K2Cu2(SO4)3 (P212121): calculated and measured properties

Volume. Calculations give 14.16 Å³/atom with r²SCAN and 14.16 Å³/atom with r²SCAN+U. Experiment gives 14.09 Å³/atom (293 K, diffraction).